{"compound": "cobalt triphosphide skutterudite", "method": "DFT-r2SCAN", "isotropic Young's modulus [GPa]": 307, "isotropic Poisson's ratio": 0.171, "elastic constant C11 [GPa]": 342, "elastic constant C12 [GPa]": 62.5, "elastic constant C13 [GPa]": 62.5, "elastic constant C33 [GPa]": 342}
{"compound": "bcc chromium metal", "method": "DFT-r2SCAN", "isotropic Young's modulus [GPa]": 265, "isotropic Poisson's ratio": 0.0822, "elastic constant C11 [GPa]": 304, "elastic constant C12 [GPa]": 6.6, "elastic constant C13 [GPa]": 6.6, "elastic constant C33 [GPa]": 304, "lab value": "Young's modulus = 279 GPa (300 K, bulk), Poisson's ratio = 0.209 (polycrystal), C11 = 348 GPa (bcc), C12 = 67.8 GPa (bcc, single crystal, 298 K)"}
{"compound": "Al2Ca3Si3O12 garnet", "method": "DFT-r2SCAN", "isotropic Young's modulus [GPa]": 271, "isotropic Poisson's ratio": 0.237, "elastic constant C11 [GPa]": 327, "elastic constant C12 [GPa]": 93.9, "elastic constant C13 [GPa]": 93.9, "elastic constant C33 [GPa]": 327, "lab value": "Poisson's ratio = 0.234 (295 K, Voigt-Reuss-Hill average of measured elastic constants), C11 = 321.7 GPa (grossular, garnet, single crystal, 298 K, 99 mol% grossular), C12 = 91 GPa (295 K, Brillouin scattering)"}